Computed values

We ran DFT-r2SCAN on InIrO₄ in P2₁/c and found that its cell volume per atom is 12 A^3/atom.

We ran DFT-r2SCAN on monoclinic zinc molybdenum oxide (gap: own, wavelength: 589, thickness: 500) and found that its calculated optical absorption edge minus bandgap is 0.10 eV, its calculated E_P at the smallest direct gap is 0.47 eV, its index of refraction at 589 nm is 2.50 and its birefringence (λ = 589 nm) is 0.236.

When AgAlTe₄Zn₂ in I-42m is calculated with strained cells' levels (r2SCAN, without spin-orbit coupling), the electron deformation potential is 6.1 eV.

We ran DFT-r2SCAN on cadmium carbodiimide in R-3m and found that its lattice thermal conductivity κ_a at 300 K from r2SCAN BTE calculations is 5.22 W/(m K), its phonon thermal conductivity along b at 300 K from r²SCAN Boltzmann transport calculations is 5.22 W/(m K), its lattice thermal conductivity along the c axis at 300 K (BTE, r2SCAN) is 8.66 W/(m K), its Λ at κ_cum/κ_L = 0.5 (r2SCAN phonon BTE, 300 K) is 24.4 nm, its lattice contribution to the thermal conductivity at 300 K (directional average, single isotope per element, r2SCAN + BTE) is 6.42 W/(m K) and its four-phonon scattering fraction for heat-carrying modes at 300 K from the Boltzmann transport equation with r2SCAN is 24.8 %.

We ran DFT-r2SCAN on the (111) surface of VFe in Fd-3m and found that its workfunction is 3.8 eV.

When a (01-13)-oriented surface of SbTe₂ in P-3m1 is calculated with r2SCAN+rVV10, the specific surface energy is 0.2 J/m².

When GaIS in Pca2₁ is calculated with DFT-r2SCAN, the optical dielectric constant is 4.69.

We ran Boltzmann equation in PET-MAD, on a structure that the potential relaxed and DFT didn't on CuHg₂InSe₄ in I-4 (temperature: 300) and found that its relative coherence contribution to the lattice thermal conductivity at 300 K (BTE, machine-learned potential) is 12.11 %, its relative weight of the four-phonon channel in the scattering of phonons that carry heat, from MLIP-based Boltzmann transport at 300 K is 34.8 %, its phonon mean free path at which the normalized cumulative κ_L reaches 0.5 (BTE with an MLFF, T = 300 K) is 21.4 nm, its a-axis lattice thermal conductivity at 300 K (BTE, machine-learned potential) is 0.71 W/(m K), its bb component of the lattice thermal conductivity tensor at 300 K (BTE with MLIP force constants) is 0.71 W/(m K) and its κ_L along c at 300 K (MLIP-BTE) is 0.82 W/(m K).

When CaP₂Pt₆ in Pa-3 is calculated with DFT-r2SCAN, the B_0 is 188 GPa.

We ran derived from AMSET without the carriers' screening of phonons (r2SCAN's bands fitted to HSE06's, with spin-orbit coupling), and from the phonons' Boltzmann equation (r2SCAN+rVV10) on BiGaS3 in P21/m and found that its maximum n-type thermoelectric figure of merit at 600 K (κ_L scaled from 300 K) is 0.141.

We ran DFT-r2SCAN on a (101)-oriented surface of Rh₄Si₂Zn in P4/mmm and found that its specific surface energy is 2.0 J/m².

We ran DFT-r2SCAN on YRu2Ge2 in I4/mmm and found that its cell volume per atom is 18 A^3/atom. When YRu2Ge2 (I4/mmm) is measured, the volume is 17.56 Å³/atom (diffraction).

We ran Boltzmann equation in r2SCAN on B3 calcium monotelluride (temperature: 300) and found that its average κ_L at 300 K (BTE, r2SCAN) is 3.90 W/(m K), its worst-direction phonon thermal conductivity k_ph at 300 K (Boltzmann transport, r2SCAN) is 3.90 W/(m K), its ratio of largest to smallest principal lattice thermal conductivity at 300 K from the phonon Boltzmann equation at the r²SCAN level is 1.00, its mean relative phonon linewidth at 300 K (BTE, r2SCAN) is 1.58 % and its Wigner coherence term as a fraction of the total lattice thermal conductivity at 300 K (r2SCAN, Boltzmann transport) is 1.44 %.

When barium yttrium oxide in Pnma is calculated with DFT-r2SCAN, the calculated band gap is 3.9 eV.

When MoSe₄Ta in P-6m2 is calculated with DFT-r2SCAN, the plasma energy (minimum over polarisation directions) is 0.63 eV, the intermediate-to-maximum principal plasma frequency ratio is 1, the solar absorptance α_s (flat surface) is 65 %, the luminous transmittance in daylight (10 nm film) is 40 %, the Q_LSP (−ε′/ε″) at 633 nm is 0.00 and the R(633 nm) is 34 %.

When AgIn2Se4 in I-4 is calculated with r2SCAN+rVV10, the B_0 is 34 GPa.